At the DFT-PBEsol level, SnCO4 (space group No. 12) (remark: without LO-TO splitting) shows a highest zone-center phonon of 1113 cm-1.

According to MACE-MPA-0 (machine-learned potential), L12 Ti3Al (space group Pm-3m) has a volume of 16.6 Å³/atom. Experiment gives Ti3Al (P63/mmc) a volume of 16.72 Å³/atom (300 K, diffraction).

According to DFT-PBEsol, LuScTa2O8 (space group No. 3) ((001) in-plane biaxial strain of -0.75%) has an electron effective mass of 1.54 m_e.

According to DFT-r2SCAN, In2AlP2Sb (space group I-4m2) (+1.5% biaxial strain in the (001) plane) (remark: without LO-TO splitting) has a highest zone-center phonon of 367 cm-1.

According to PBE+rVV10L, a sheet of ZrPb3S8 has an electron affinity of 6.57 eV.

At the DFT-PBEsol level, K2TaVO6 (space group No. 123) shows a volume of 11.9 Å³/atom.

According to GW (G0W0@PBE), SiGe3C4 (space group No. 215) (+2% uniaxial deformation along [001]) has a calculated smallest direct gap of 2.280 eV.

At the PET-OMAD-S (machine-learned potential) level, YInN2 (space group No. 123) shows an energy relative to the Cmmm order of 33.41 meV/atom.

According to DFT-HSE06, diphosphorus pentaselenide (space group No. 43) (+2.4% (100) biaxial strain, out-of-plane dimension fixed) has a calculated smallest direct gap of 1.359 eV.

According to optB88-vdW, NbMoSe3Te (space group No. 156) ((0001) in-plane biaxial strain of +1%) has a volume of 23.7 Å³/atom.

At the PET-MAD-S 1.6 (machine-learned potential) level, Si2GeSn (space group Pmm2) (remark: without LO-TO splitting) shows a highest zone-center phonon of 454 cm-1.

At the DFT (LDA) level, NiAs-type chromium monoantimonide shows a lattice constant a of 3.896 Å, a lattice constant c of 5.616 Å, a density of 7.816 g/cm³, a mean distance to the nearest neighbour of 2.652 Å, a shortest distance from Sb to its first shell of neighbours of 2.652 Å and a longest distance from Sb to its first shell of neighbours of 2.652 Å. Experiment gives it a = 4.11, c = 5.47 Å (NiAs type, composition may deviate from nominal) and a density of 7.11 g/cm³ (hexagonal, 298 K).

At the r²SCAN+rVV10 level, HfTi3O8 (space group P2) shows a calculated smallest direct gap of 3.163 eV.

At the PW91 level, MoZrS4 (space group No. 65) shows a calculated band gap of 0.00 eV.

At the DFT-HSE06 level, beta-Y2Si2O7 (space group C2/m) (-0.5% uniaxial strain along [001]) shows a calculated smallest direct gap of 6.515 eV.

According to DFT-PBE, magnesium orthogermanate (space group No. 164) ((0001) in-plane biaxial strain of -0.5%) (remark: without LO-TO splitting) has a highest zone-center phonon of 750 cm-1. Experimentally, unstrained Mg2GeO4 (Fd-3m) has a highest zone-centre phonon of 777 cm⁻¹ (powder, Raman).

According to DFT-r2SCAN, Ag2CuSn (space group No. 25) (remark: doubtful: it includes the strain energy of another functional's geometry) has a formation energy of 0.08 eV/atom.

At the DFT-PBEsol level, Li4H4SeSO10 (space group No. 1) (+1% uniaxial deformation along [100]) shows a longest distance from Li to its first shell of neighbours of 1.990 Å and a mean transverse strain of -0.239 %.

At the DFT-PBEsol level, Ti2NiZn (space group P4/mmm) shows a formation energy of -0.27 eV/atom.

According to DFT-PBEsol, Sc4IrPtGa2 (space group R-3m) (+1.6% biaxial strain in the (0001) plane, other dimensions held) has a density of states within about 0.2 eV of the Fermi level of 0.498 states/eV per atom, an energy relative to the unstrained cell of 7.088 meV/atom and a mean in-plane stress, positive in tension of 4.249 GPa.

At the SevenNet-l3i5 (machine-learned potential) level, a sheet of SnGe3Se4 (strained +1.6% along both in-plane axes) shows an energy relative to the unstrained cell of 2.638 meV/atom and a mean in-plane stress, positive in tension of 0.573 N/m.

According to DFT-PBE, La3Co4Pt2Ge6 (space group No. 99) has a magnetic moment of 0.09 μB/atom.

At the DFT-PBEsol level, Mg3Zn5O8 (space group No. 156) shows a hole mass (harmonic mean over directions) of 0.772 m_e.

According to PBE+U, KZnLaH6 (space group No. 156) has a hole mass (harmonic mean over directions) of 0.532 m_e.

According to PET-OMat-S (machine-learned potential), a sheet of Sn2SeS3 (strained +1.5% along both in-plane axes) has an energy relative to the unstrained cell of 4.333 meV/atom and a mean in-plane stress, positive in tension of 1.113 N/m.

According to HSE06+D3(BJ), Cu2InGaO4 (space group P-3m1) has a calculated smallest direct gap of 3.015 eV.

At the DFT (LDA) level, Ge5Si (space group No. 44) (-3% uniaxial deformation along [100]) shows a volume of 21.0 Å³/atom.

At the PET-MAD-S 1.6 (machine-learned potential) level, Mg2Pb3S4Se (space group Imm2) (+2% biaxial strain in the (001) plane) shows an energy relative to the unstrained cell of 5.832 meV/atom and a mean in-plane stress, positive in tension of 1.927 GPa.

At the PET-OMat-S (machine-learned potential) level, AgCuSn (space group No. 107) (under 8 GPa) shows a volume of 16.7 Å³/atom.

According to DFT-PBE, In2Ga2Al3Sb7 (space group I-4m2) (remark: doubtful: the gap is so narrow that the bands may be inverted) has a hole mass (harmonic mean over directions) of 0.042 m_e.

At the DFT-PBEsol level, HfZrTi2Se8 (space group No. 21) ((010) in-plane biaxial strain of -2.25%) shows a volume of 22.5 Å³/atom.

According to SevenNet-0 (machine-learned potential), FePtPd3Ni3 (space group P-4m2) has a formation energy of -0.03 eV/atom.